ZrTiS₄ (space group Imma, #74); vdW-DF2; volume: 23.2 Å³ per atom
LaMnFeSn₂ (space group I-4m2, #119); r²SCAN (remark: not the ground state); formation energy: -0.33 eV per atom
SrBiO₃ (space group R3, #146); N12; volume: 16.1 Å³ per atom; vs observed: SrBiO3 (P21/c): volume = 15.38 Å³/atom (diffraction)
Pd₃Si (space group Pm-3m, #221); OFR2; formation energy: -0.39 eV per atom; vs observed: Pd3Si (Pnma): formation enthalpy = -252.3 kJ/mol
Nb₂FePtSn₂ (space group I-42d, #122), (100) biaxial strain, ε∥ = +3%, ε⊥ = 0; PET-OMat-S (machine-learned potential) (remark: without LO-TO splitting); highest zone-center phonon: 236 cm⁻¹
Ag2HgHfSTe3 (space group Cm); r²SCAN; mean distance from the Hf site to its 4 nearest neighbours: 2.661 Å
BaS (space group R3m, #160); r²SCAN; volume: 32.9 Å³ per atom; vs observed: BaS (Fm-3m): volume = 32.58 Å³/atom (diffraction)
CaPr₂S₃ (space group P-3m1, #164); PBEsol+U+D3(BJ)-ATM; density of states within about 0.2 eV of the Fermi level: 0.457 states/eV per atom; spin polarisation near the Fermi level: 67.23 %; largest spin moment on one atom: 2.565 μB
Zr₂TaNbO₈F₂ (space group P2, #3); SevenNet-l3i5 (machine-learned potential); volume: 13.8 Å³ per atom
FrRb₂Ag₃Bi₂ (space group R-3m, #166); GGA-PBEsol; lowest optical phonon at the zone centre (negative if imaginary): 28.70 cm⁻¹
YSc2InN4 (space group Pmmm), +2.25% biaxial strain in the (010) plane, other dimensions held; HSE; theoretical band gap: 1.77 eV
MgZrAuZn (space group F-43m, #216); GGA-PBEsol; lowest optical phonon at the zone centre (negative if imaginary): 102.7 cm⁻¹
Sc2InGaN4 (space group R3m); r²SCAN (remark: doubtful); mean lattice thermal conductivity at 300 K: 5.392 W/(m K); lattice thermal conductivity along the c axis at 300 K: 3.068 W/(m K); mean lattice thermal conductivity at 300 K with a single isotope of each element: 5.402 W/(m K)
In2Al5As7 (space group R3m); GAM; hole mass (harmonic mean over directions): 0.162 m_e
ZrMoC₂ (space group R3m, #160); r²SCAN (remark: without LO-TO splitting); highest zone-center phonon: 699 cm⁻¹
InGa₂As₃ (space group Pmm2, #25); GGA-PBEsol; formation energy: -0.26 eV per atom